DFT results

Cu2ZnGeSe3Te in Cm, on the lattice of Cu2CdGeSe3Te
functional: DFT (r2SCAN)
remark: without LO-TO splitting
top optical phonon: 235 cm-1

ordered ScAl0.5In0.5 in Fm-3m
functional: DFT (PBEsol)
remark: without LO-TO splitting
top optical phonon: 253 cm-1

CaZn3O4 in Amm2
functional: DFT (PBEsol)
remark: without LO-TO splitting
top optical phonon: 587 cm-1

InBiO4 in Cmmm, +0.75% (001) biaxial strain
functional: DFT (PBEsol)
remark: without LO-TO splitting
top optical phonon: 643 cm-1

Ru2TiCN2 in I4/mmm
functional: DFT (PBEsol)
remark: without LO-TO splitting
top optical phonon: 757 cm-1

rock-salt InP in Fm-3m, -1% biaxial strain in the (110) plane
functional: CHGNet 0.3.0 (machine-learned potential)
remark: without LO-TO splitting
top optical phonon: 22 cm-1
expt.: unstrained InP (zinc blende (B3), F-43m): highest zone-centre phonon = 306.9 cm⁻¹ (confocal micro-Raman)

PbCd2Se3 in P3m1
functional: DFT (PBEsol)
remark: without LO-TO splitting
top optical phonon: 191 cm-1

In3GaAsSb3 in Pm
functional: DFT (r2SCAN)
remark: without LO-TO splitting
top optical phonon: 207 cm-1

K4Cu4SeS3 in Imm2, +2.4% (010) biaxial strain
functional: DFT (r2SCAN)
remark: without LO-TO splitting
top optical phonon: 278 cm-1

Zr6Al2GaC3 in C2/m, -2% (001) biaxial strain
functional: PET-OMAD-S (machine-learned potential)
remark: without LO-TO splitting
top optical phonon: 623 cm-1

NaBeSb in P-6m2
functional: DFT (PBEsol)
remark: without LO-TO splitting
top optical phonon: 529 cm-1

Cs2CuInCl6 in Fm-3m
functional: DFT (PBEsol)
remark: without LO-TO splitting
top optical phonon: 251 cm-1

Na4AuBr3 in Cmmm
functional: vdW-DF-cx
remark: without LO-TO splitting
top optical phonon: 205 cm-1

Lu10CuAu in I4/mmm, -1.2% strain applied along the [001] axis
functional: DFT (r2SCAN)
remark: without LO-TO splitting
top optical phonon: 117 cm-1

Al3P2As in I-4m2
functional: hybrid DFT (HSE06)
remark: without LO-TO splitting
top optical phonon: 452 cm-1

Nb3Cu in Pm-3n
functional: DFT (PBEsol)
remark: without LO-TO splitting
top optical phonon: 244 cm-1

Ti3NiPd2Ge3 in Amm2
functional: DFT (r2SCAN)
remark: without LO-TO splitting
top optical phonon: 282 cm-1

TiSn2Se6 in P-31m
functional: DFT (LDA)
remark: doubtful: it relaxed to a cell whose proportions differ from the given one's by over 8%; without LO-TO splitting
top optical phonon: 259 cm-1

HgCN2 in I-42d
functional: DFT (PBEsol)
remark: without LO-TO splitting
top optical phonon: 2029 cm-1

LuBiO3 in R-3, at 6 GPa
functional: DFT (r2SCAN)
remark: without LO-TO splitting
top optical phonon: 592 cm-1

YNbO4 in I41/amd
functional: DFT (r2SCAN)
remark: without LO-TO splitting
top optical phonon: 908 cm-1
expt.: YNbO4 (M fergusonite (monoclinic), C2/c): highest zone-centre phonon = 815 cm⁻¹ (powder, Raman-active modes only, Raman spectroscopy)

RuPdP in F-43m
functional: PET-OMAD-S (machine-learned potential)
remark: without LO-TO splitting
top optical phonon: 338 cm-1

Sr2V2O7 in C2/m
functional: DFT (PBEsol)
remark: without LO-TO splitting
top optical phonon: 909 cm-1

Zn2SnGeBi4 in I-4
functional: DFT (r2SCAN)
remark: without LO-TO splitting
top optical phonon: 184 cm-1